Simulation summary

We ran revPBE on Al2Cu intermetallic (space group P-3m1, #164) (uniaxial strain ∥ [1-100]: +1.5%, transverse dimensions constant) (remark: without LO-TO splitting) and found that its highest-frequency Γ mode without LO–TO splitting is 337 1/cm.

We ran LAK on B1 aluminium nitride (-4.5% isotropic strain within the (110) plane) (remark: without LO-TO splitting) and found that its highest-frequency Γ mode without LO–TO splitting is 673 1/cm. In experiments on AlN (F-43m), the highest zone-centre phonon is 646 cm⁻¹ (film, infrared spectroscopic ellipsometry).

We ran PET-OMAD-S (machine-learned potential) on germanium(IV) oxide (GeO2) (space group C2221, #20) (remark: without LO-TO splitting) and found that its highest-frequency Γ mode without LO–TO splitting is 1029 1/cm. In the lab, GeO2 (rutile-type, P42/mnm) shows a highest zone-centre phonon of 873 cm⁻¹ (300 K, micro-Raman spectroscopy).

When lithium silver fluoride (Li2AgF3) (space group P63/mcm, #193) is calculated with WC (remark: without LO-TO splitting), the highest-frequency Γ mode without LO–TO splitting is 534 1/cm.

When NbHfNO3 (space group P21, #4) is calculated with PBEsol (remark: without LO-TO splitting), the highest-frequency Γ mode without LO–TO splitting is 777 1/cm.

We ran PET-OMat-S+D3(BJ) (machine-learned potential) on CaMg2As2 (space group P-3m1) (+0.8% biaxial strain in the (0001) plane) (remark: without LO-TO splitting) and found that its highest-frequency Γ mode without LO–TO splitting is 278 1/cm.

When Al4TeSe2S (space group P3m1, #156) (constrained to the Ga4TeSe2S lattice) is calculated with PET-MAD-S 1.6+D3(BJ) (machine-learned potential) (remark: without LO-TO splitting), the highest-frequency Γ mode without LO–TO splitting is 456 1/cm.

When Mo2Re2ZnAl (space group Cm) is calculated with PET-OMAD-S (machine-learned potential) (remark: without LO-TO splitting), the highest-frequency Γ mode without LO–TO splitting is 350 1/cm.

When potassium lanthanum zirconium oxide (KLaZr2O6) (space group I-42m, #121) is calculated with MACE-MPA-0 (machine-learned potential) (remark: without LO-TO splitting), the highest-frequency Γ mode without LO–TO splitting is 724 1/cm.

When Ge3Si5 (space group Amm2, #38) (+3% isotropic strain within the (001) plane) is calculated with CHGNet 0.3.0 (machine-learned potential) (remark: without LO-TO splitting), the highest-frequency Γ mode without LO–TO splitting is 361 1/cm.

We ran PET-MAD-S 1.6 (machine-learned potential) on CaAgAs (space group P-62m) (-0.8% biaxial strain in the (0001) plane) (remark: without LO-TO splitting) and found that its highest-frequency Γ mode without LO–TO splitting is 243 1/cm.

When manganese cobalt arsenide (MnCoAs) (space group P4/nmm, #129) is calculated with PET-OMat-S (machine-learned potential) (remark: without LO-TO splitting), the highest-frequency Γ mode without LO–TO splitting is 304 1/cm.

We ran RPBE on Ni2AgSn intermetallic (space group F-43m, #216) (remark: without LO-TO splitting) and found that its highest-frequency Γ mode without LO–TO splitting is 195 1/cm.

When germanium(II) sulfide (GeS) (space group R3m, #160) (-3% isotropic strain within the (0001) plane) is calculated with LDA (remark: without LO-TO splitting), the highest-frequency Γ mode without LO–TO splitting is 160 1/cm.

We ran PET-OMat-S (machine-learned potential) on Mg2Nb intermetallic (space group Fddd, #70) (remark: without LO-TO splitting) and found that its highest-frequency Γ mode without LO–TO splitting is 291 1/cm.

When SnSiGe2 (space group P-4m2) (+3.6% uniaxial strain along [001], other dimensions held) is calculated with PET-MAD-S 1.6 (machine-learned potential) (remark: without LO-TO splitting), the highest-frequency Γ mode without LO–TO splitting is 368 1/cm.

We ran PBEsol on Pb3Mo2O7 (space group I4/mmm) (remark: without LO-TO splitting) and found that its highest-frequency Γ mode without LO–TO splitting is 622 1/cm.

When SiGe (space group Pmm2) (+2.4% biaxial strain in the (001) plane, other dimensions held) is calculated with GFN1-xTB (tight binding) (remark: without LO-TO splitting), the highest-frequency Γ mode without LO–TO splitting is 359 1/cm. Experiment gives Si0.5Ge0.5 (diamond-type random alloy, Fd-3m) a highest zone-centre phonon of 490 cm⁻¹ (film, 300 K, Raman scattering).

We ran r2SCAN on omeiite (OsAs2) (remark: without LO-TO splitting) and found that its highest-frequency Γ mode without LO–TO splitting is 324 1/cm.

We ran PET-OMat-S (machine-learned potential) on MoHg7 (space group Fm-3m) (remark: without LO-TO splitting) and found that its highest-frequency Γ mode without LO–TO splitting is 112 1/cm.

When B2AsN (space group P-4m2, #115) is calculated with r2SCAN (remark: without LO-TO splitting), the highest-frequency Γ mode without LO–TO splitting is 864 1/cm.

When calcium strontium tin oxide (CaSrSn2O6) (space group Fm-3m, #225) is calculated with PW91 (remark: without LO-TO splitting), the highest-frequency Γ mode without LO–TO splitting is 814 1/cm.

We ran MACE-MPA-0 (machine-learned potential) on H2Mg2SiO5 (space group Imm2, #44) (remark: without LO-TO splitting) and found that its highest-frequency Γ mode without LO–TO splitting is 3595 1/cm.

When tungsten diarsenide (WAs2) (space group I4/mmm, #139) is calculated with PBE+D3(BJ) (remark: doubtful: it relaxed to a cell whose proportions differ from the given one's by over 8%; without LO-TO splitting), the highest-frequency Γ mode without LO–TO splitting is 210 1/cm.

We ran rigid-ion Morse (force field) on ZrGeSi2O8 (space group C2, #5) (remark: without LO-TO splitting) and found that its highest-frequency Γ mode without LO–TO splitting is 1051 1/cm.

We ran SevenNet-l3i5 (machine-learned potential) on TaWAl10 (space group P312) (remark: without LO-TO splitting) and found that its highest-frequency Γ mode without LO–TO splitting is 325 1/cm.

We ran MACE-MPA-0 (machine-learned potential) on LiCo6Bi4 (space group P-6m2) (remark: without LO-TO splitting) and found that its highest-frequency Γ mode without LO–TO splitting is 259 1/cm.

We ran GFN1-xTB (tight binding) on SiGe3 (space group P-6m2, #187) (remark: without LO-TO splitting) and found that its highest-frequency Γ mode without LO–TO splitting is 370 1/cm.

We ran r²SCAN+D3(BJ)-ATM on Zn2SeS (space group P3m1, #156) (under uniaxial strain of +1% in the [11-20] direction) (remark: without LO-TO splitting) and found that its highest-frequency Γ mode without LO–TO splitting is 337 1/cm.

When calcium lead telluride (CaPbTe2) (space group P4/mmm, #123) (+0.8% isotropic strain within the (001) plane) is calculated with PBE (remark: without LO-TO splitting), the highest-frequency Γ mode without LO–TO splitting is 144 1/cm.

We ran SevenNet-0 (machine-learned potential) on lanthanum iron silicide (LaFeSi) (space group P4/nmm, #129) (remark: without LO-TO splitting) and found that its highest-frequency Γ mode without LO–TO splitting is 389 1/cm.

When lithium indium tantalum nitride (LiInTa2N4) (space group I-4m2, #119) is calculated with PET-MAD-S 1.6 (machine-learned potential) (remark: without LO-TO splitting), the highest-frequency Γ mode without LO–TO splitting is 638 1/cm.